According to r²SCAN, LaYZn2As2O2 (space group P21/m) (2 + 2 superlattice) (remark: doubtful) has a hole mass (harmonic mean over directions) of 0.358 m_e.

At the HSE level, Mn2CoNiSi2 (space group Pmc2_1) (superlattice period 1 + 1) (remark: doubtful: it includes the strain energy of another functional's geometry) shows a formation energy of -0.32 eV/atom.

At the LDA level, BaPtGaGe2 (space group I4mm) shows a theoretical band gap of 0.00 eV.

At the r²SCAN level, BaPbZn2Sb2F2 (space group P21/m) (2 + 2 superlattice) (remark: doubtful: the gap is so narrow that the bands may be inverted) shows a hole mass (harmonic mean over directions) of 0.259 m_e.

At the PET-MAD-S 1.6 (machine-learned potential) level, Hf2TaNbSi2 (space group Pma2) (superlattice period 1 + 1) shows a bulk modulus of 153 GPa.

According to GGA-PBEsol, SnSeS (space group I2_12_12_1) (superlattice period 1 + 1) (remark: doubtful: two programs disagree under PBEsol) has a volume of 28.7 Å³/atom.

According to WC, MoWB (space group P4/mbm) (1 + 1 superlattice) has a density of states within about 0.4 eV of the Fermi level of 0.595 states/eV per atom.

At the LDA level, TaTiSi (space group P4/mbm) (superlattice period 1 + 1) shows a density of states within about 0.4 eV of the Fermi level of 0.634 states/eV per atom.

According to MACE-MPA-0 (machine-learned potential), Pd2AgZn (space group P4/mmm) has an elastic constant C44 of 68.49 GPa, a Poisson's ratio (Hill average) of 0.338, a longitudinal speed of sound in a polycrystal of 4.162 km/s, a transverse speed of sound in a polycrystal of 2.059 km/s and an elastic Debye temperature of 275.5 K.

At the HSE level, Cs2Al2BiAsH2 (space group P3m1) (superlattice period 2 + 2) shows a theoretical band gap of 0.44 eV.

According to SOGGA, BaLa2O2 (space group I4/mmm) has a volume of 32.7 Å³/atom.

At the LDA level, MoAs2 (space group Cmc2_1) shows a density of states within about 0.4 eV of the Fermi level of 0.279 states/eV per atom.

According to mBEEF, MgNbFe2 (space group Fm-3m) has a magnetic moment of 0.15 μB/atom.

At the HSE06+D3(BJ) level, Ta2S (space group P4/nmm) shows a theoretical band gap of 0.00 eV.

At the r²SCAN level, LiCuGeSe3 (space group P1) (superlattice period 1 + 1) shows an electron effective mass of 0.10 m_e.

According to r²SCAN, Rh10SnPb (space group Cmmm) (superlattice period 2 + 2) has a density of 12.56 g/cm³, a mean distance to the nearest neighbour of 2.691 Å, a lattice constant a of 3.895 Å, a lattice constant b of 11.75 Å, a lattice constant c of 15.65 Å and a mean distance from Sn to its 12 nearest neighbours of 2.777 Å.

According to SevenNet-l3i5+D3(BJ) (machine-learned potential), Lu2TaNbO8 (space group P-1) (superlattice period 2 + 2) has a volume of 11.8 Å³/atom.

According to PBEsol+DMFT, Zr3Ti3Sn2 (space group P-6m2) (1 + 1 superlattice) has a theoretical band gap of 0.00 eV.

At the r2SCANh level, BaSrSn2N4 (space group I-4) (superlattice period 1 + 1) shows a theoretical band gap of 2.39 eV.

According to GGA-PBEsol, zinc-blende ZnSe (space group F-43m) has an electron effective mass of 0.09 m_e. Experimentally, it has an electron mass of 0.17 m_e.

At the GGA-PBEsol level, Hf2ZrN (space group Cmmm) shows a density of states within about 0.4 eV of the Fermi level of 0.530 states/eV per atom.

According to r²SCAN, CaLaCu2Si4 (space group Amm2) has a lattice constant a of 4.016 Å, a lattice constant b of 4.212 Å, a lattice constant c of 17.18 Å, a density of 4.781 g/cm³, a mean distance to the nearest neighbour of 2.564 Å and a mean distance from Si to its 3 nearest neighbours of 2.398 Å.

According to SevenNet-0 (machine-learned potential), Hf2ZrTiSi4 (space group Pm) has a volume of 16.8 Å³/atom.

At the GGA-PBEsol level, Na4SiGeO6 (space group Cm) (superlattice period 1 + 1) shows an electron effective mass of 0.45 m_e.